r²SCANh predicts that CuNa4O3 (#9) (remark: the magnetic order is undecided) has a maximum local moment m_max of 0.62 Bohr magnetons, a spontaneous magnetization of 0.10 T and a min(E_non-FM) − E_FM of 0.0 meV per magnetic atom. r2SCAN gives Ca2FeSbO6 (P21/m) a maximum local moment m_max of 3.85 Bohr magnetons, a spontaneous magnetization of 0.00 T and a min(E_non-FM) − E_FM of -134 meV per magnetic atom. r2SCAN gives Mn2GeO6 (P-31m) a maximum local moment m_max of 2.39 Bohr magnetons, a spontaneous magnetization of 0.00 T and a min(E_non-FM) − E_FM of -25 meV per magnetic atom. In experiments on Sn2Gd2O7 (Fd-3m), the ordered moment is 6 μB (pyrochlore, for Gd, 0.1 K, powder neutron diffraction). r2SCAN predicts that pyrochlore Sn2Gd2O7 has a maximum local moment m_max of 6.85 Bohr magnetons, a spontaneous magnetization of 0.00 T and a min(E_non-FM) − E_FM of -3 meV per magnetic atom. r²SCAN+U predicts that GaFeY2O6 (#14) has a maximum local moment m_max of 3.99 Bohr magnetons, a spontaneous magnetization of 0.00 T and a min(E_non-FM) − E_FM of -13 meV per magnetic atom. r2SCAN predicts that ScMnBi2O6 (#15) has a maximum local moment m_max of 3.26 Bohr magnetons, a spontaneous magnetization of 0.00 T and a min(E_non-FM) − E_FM of -2 meV per magnetic atom. Measurements on Fe4Cu3LaO12 (Im-3) find an ordered moment of 4 μB (for Fe, 50 K, neutron powder diffraction). r2SCAN gives Fe4Cu3LaO12 (#204) a maximum local moment m_max of 3.37 Bohr magnetons, a spontaneous magnetization of 0.82 T, a magnitude of the spin polarisation P at the Fermi energy of 93 % and a min(E_non-FM) − E_FM of 19 meV per magnetic atom. r2SCAN predicts that EuBr2 (#58) has a maximum local moment m_max of 6.91 Bohr magnetons, a spontaneous magnetization of 0.73 T and a min(E_non-FM) − E_FM of 1 meV per magnetic atom. r2SCAN gives GdSeF (#129) a maximum local moment m_max of 6.93 Bohr magnetons, a spontaneous magnetization of 0.00 T and a min(E_non-FM) − E_FM of -1 meV per magnetic atom. r2SCAN gives Y4In2O (P21/m) (remark: the magnetic order is undecided) a maximum local moment m_max of 0.04 Bohr magnetons, a spontaneous magnetization of 0.02 T and a magnitude of the spin polarisation P at the Fermi energy of 32 %. r2SCAN gives MoZnSrF7 (#14) (remark: the magnetic order is undecided) a maximum local moment m_max of 1.68 Bohr magnetons, a spontaneous magnetization of 0.00 T and a min(E_non-FM) − E_FM of -1 meV per magnetic atom. r2SCAN gives Co2Sc3Ge3 (#63) a maximum local moment m_max of 1.07 Bohr magnetons, a spontaneous magnetization of 0.00 T, a magnitude of the spin polarisation P at the Fermi energy of 0.00 % and a min(E_non-FM) − E_FM of -7 meV per magnetic atom. r2SCAN predicts that MnPt2Au (P4/mmm) (remark: the magnetic order is undecided) has a maximum local moment m_max of 4.18 Bohr magnetons, a spontaneous magnetization of 0.84 T, a magnitude of the spin polarisation P at the Fermi energy of 3 % and a min(E_non-FM) − E_FM of 3 meV per magnetic atom. As measured, V2O3 (R-3c) has an ordered moment of 1.2 μB (for V). r2SCAN predicts that corundum-type V2O3 (#167) (remark: the magnetic order is undecided) has a maximum local moment m_max of 1.37 Bohr magnetons and a spontaneous magnetization of 0.00 T. r2SCAN gives Mg2RuSn (Fm-3m) a maximum local moment m_max of 0.91 Bohr magnetons, a spontaneous magnetization of 0.00 T, a magnitude of the spin polarisation P at the Fermi energy of 0.00 % and a min(E_non-FM) − E_FM of -36 meV per magnetic atom. r²SCAN+U predicts that FeY2SbO7 (#74) has a maximum local moment m_max of 4.02 Bohr magnetons, a spontaneous magnetization of 0.00 T and a min(E_non-FM) − E_FM of -59 meV per magnetic atom.